First-principles data

ordered Ta0.5Nb0.5As1.5P0.5 in Cm was studied in MACE-MPA-0 (machine-learned potential), where its shear modulus (Hill average) equals 75.41 GPa, its Young's modulus (Hill average) equals 193.2 GPa, its highest zone-centre vibration of the computed cell equals 295.3 cm⁻¹ and its energy of mixing from Nb2As3P and Ta2As3P in the C2/m structure equals -5.159 meV/atom.
ScInGaAl2N5 in Cm was studied in PET-OMat-S (machine-learned potential), where its shear modulus (Hill average) equals 76.98 GPa, its Young's modulus (Hill average) equals 197.9 GPa, its highest zone-centre vibration of the computed cell equals 713.0 cm⁻¹, its energy of mixing from In2GaAl2N5 and Sc2GaAl2N5 in the Imm2 structure equals -1.765 meV/atom, its Poisson's ratio (Hill average) equals 0.286 and its longitudinal speed of sound in a polycrystal equals 7.422 km/s.
CsPbCl2F in Cmmm was studied in PET-MAD-S 1.6 (machine-learned potential), where its shear modulus (Hill average) equals 11.65 GPa, its Young's modulus (Hill average) equals 29.92 GPa, its highest zone-centre vibration of the computed cell equals 386.7 cm⁻¹, its Poisson's ratio (Hill average) equals 0.284, its longitudinal speed of sound in a polycrystal equals 2.904 km/s and its transverse speed of sound in a polycrystal equals 1.595 km/s.
Within MACE-MPA-0 (machine-learned potential), ordered Al0.6Ga0.4As0.6Sb0.4 in R3m is found to have a shear modulus (Hill average) of 27.63 GPa, a Young's modulus (Hill average) of 71.65 GPa, an elastic constant C11 of 102.4 GPa, an elastic constant C12 of 40.01 GPa, an elastic constant C13 of 32.64 GPa and an elastic constant C33 of 112.8 GPa.
PdNiGe2 in Pmn21 was studied in PET-OMat-S (machine-learned potential), where its shear modulus (Hill average) equals 43.23 GPa, its Young's modulus (Hill average) equals 116.0 GPa, its Poisson's ratio (Hill average) equals 0.341, its longitudinal speed of sound in a polycrystal equals 4.605 km/s, its transverse speed of sound in a polycrystal equals 2.260 km/s and its elastic Debye temperature equals 304.9 K.
Within MACE-MPA-0 (machine-learned potential), PtPdCo2Si3Ge in Pm is found to have a shear modulus (Hill average) of 72.43 GPa, a Young's modulus (Hill average) of 190.1 GPa, a highest zone-centre vibration of the computed cell of 344.7 cm⁻¹ and an energy of mixing from PtPdCo2Si4 and PtPdCo2Ge4 in the Pm structure of 7.744 meV/atom.
PtPdNi2Ge4 in Pm was studied in PET-OMat-S (machine-learned potential), where its shear modulus (Hill average) equals 50.36 GPa, its Young's modulus (Hill average) equals 133.9 GPa and its highest zone-centre vibration of the computed cell equals 245.7 cm⁻¹.
Within EAM (force field), NiAg2Cu3 in C2/m is found to have a shear modulus (Hill average) of 23.94 GPa, a Young's modulus (Hill average) of 67.44 GPa, a Poisson's ratio (Hill average) of 0.408, a longitudinal speed of sound in a polycrystal of 4.087 km/s, a transverse speed of sound in a polycrystal of 1.608 km/s and an elastic Debye temperature of 225.7 K.
Within PET-OMat-S (machine-learned potential), GdYGe2 in Amm2 is found to have a shear modulus (Hill average) of 46.93 GPa, a Young's modulus (Hill average) of 114.4 GPa, a Poisson's ratio (Hill average) of 0.219, a longitudinal speed of sound in a polycrystal of 4.338 km/s, a transverse speed of sound in a polycrystal of 2.603 km/s and an elastic Debye temperature of 299.5 K.
Within PBE+D3(BJ), BaCdO2 in P4/mmm is found to have a shear modulus (Hill average) of 41.11 GPa, a Young's modulus (Hill average) of 106.0 GPa, an energy of mixing from BaO and CdO in the Fm-3m structure of 203.8 meV/atom, a Poisson's ratio (Hill average) of 0.289, a longitudinal speed of sound in a polycrystal of 4.637 km/s and a transverse speed of sound in a polycrystal of 2.524 km/s.
Within MACE-MPA-0 (machine-learned potential), ordered Zr0.75Ti0.25PdSn in P-43m is found to have a shear modulus (Hill average) of 44.59 GPa, a Young's modulus (Hill average) of 118.1 GPa, a highest zone-centre vibration of the computed cell of 201.0 cm⁻¹, an energy of mixing from TiPdSn and ZrPdSn in the F-43m structure of 3.586 meV/atom, a Poisson's ratio (Hill average) of 0.324 and a longitudinal speed of sound in a polycrystal of 4.640 km/s.
Within PET-MAD-S 1.6+D3(BJ) (machine-learned potential), ordered Hf0.5Zr0.5Cl4 in P2 is found to have a shear modulus (Hill average) of 7.92 GPa, a Young's modulus (Hill average) of 19.58 GPa, a highest zone-centre vibration of the computed cell of 395.6 cm⁻¹, an energy of mixing from HfCl4 and ZrCl4 in the P2/c structure of -0.408 meV/atom and a Poisson's ratio (Hill average) of 0.236.
diamond cubic silicon was studied in DFT (LDA), where its shear modulus (Hill average) equals 63.57 GPa, its Young's modulus (Hill average) equals 156.3 GPa, its elastic constant C11 equals 160.2 GPa, its elastic constant C12 equals 64.32 GPa, its elastic constant C44 equals 76.80 GPa and its Poisson's ratio (Hill average) equals 0.229. As measured, it has a shear modulus of 68.9 GPa, a Young's modulus of 162 GPa, a C11 of 166 GPa (diamond, ultrasonic wave propagation), a C12 of 63.9 GPa (diamond, single crystal, pure), a C44 of 79.6 GPa (cubic, single crystal, 298 K) and a Poisson's ratio of 0.23 (substrate, approximate).
chalcopyrite magnesium silicon phosphide in I-42d was studied in PET-OMat-S (machine-learned potential), where its shear modulus (Hill average) equals 33.20 GPa, its Young's modulus (Hill average) equals 85.95 GPa, its elastic constant C11 equals 116.4 GPa, its elastic constant C12 equals 49.46 GPa, its elastic constant C13 equals 58.42 GPa and its elastic constant C33 equals 74.64 GPa.
ordered ZnSe0.25Te0.375S0.375 in Pm was studied in PET-MAD-S 1.6 (machine-learned potential), where its shear modulus (Hill average) equals 28.91 GPa, its Young's modulus (Hill average) equals 74.55 GPa, its highest zone-centre vibration of the computed cell equals 293.3 cm⁻¹, its energy of mixing from Zn4SeTe3 and Zn4SeS3 in the R3m structure equals 33.70 meV/atom, its Poisson's ratio (Hill average) equals 0.289 and its longitudinal speed of sound in a polycrystal equals 4.367 km/s.
Within PET-OMat-S (machine-learned potential), ordered Mg3Sb0.5P0.5As in Fmm2 is found to have a shear modulus (Hill average) of 26.12 GPa, a Young's modulus (Hill average) of 65.22 GPa, a highest zone-centre vibration of the computed cell of 336.4 cm⁻¹, an energy of mixing from Mg3PAs and Mg3SbAs in the Pm structure of -3.466 meV/atom, a Poisson's ratio (Hill average) of 0.248 and a longitudinal speed of sound in a polycrystal of 5.111 km/s.